DFT results

AlB3P2As2 (space group R3m), neutral Al antisite on the As site (4-fold site), 32-atom cell, μ_i = μ_i(pure element) / PET-OMat-S (machine-learned potential) / formation energy: 1.8 eV
(010) ZrHf4N5 surface (space group Immm), film 6.8 angstroms in thickness / MACE-MPA-0 (machine-learned potential) / surface energy per unit area: 1.4 J m⁻²
Al2Sc5N7 (space group R-3m), O substituting for N (site 4 of 4), x_O = 4.76% / PBE / unit cell dimension a: 3.111 Å / lattice constant c: 53.47 Å / ⟨d_NN⟩ (dopant site, 6-fold coordination): 2.233 Å / per-atom volume change ΔV/V_0: 0.033 %
α-PbO2-type SnO2 (space group Pbcn), neutral Sn vacancy, 48-atom cell / r2SCAN / calculated width of the largest electronic gap close to E_F: 0.938 eV / calculated occupied-unoccupied gap: 0.000 eV [experimental value: SnO2 (Pbcn): band gap = 3.74 eV (film, optical transmission)]
rock-salt HfC (space group Fm-3m) / PBE / average DOS within approximately ±0.2 eV of the Fermi level: 0.132 states/eV per atom
(001) W5Nb2 surface (space group C2/m), film 15.7 angstroms in thickness / PBEsol / average DOS within approximately ±0.2 eV of the Fermi level: 0.671 states/eV per atom
(11-20) CdMgSSe surface (space group P3m1), film 8.3 angstroms in thickness / PBEsol / ionisation energy: 6.3 eV
SiGe7 (space group Cm) / GFN1-xTB (tight binding) / average DOS within approximately ±0.4 eV of the Fermi level: 0.092 states/eV per atom / enthalpy of mixing ΔH_mix with respect to pure P63/mmc silicon and P63/mmc germanium: -18.31 meV/atom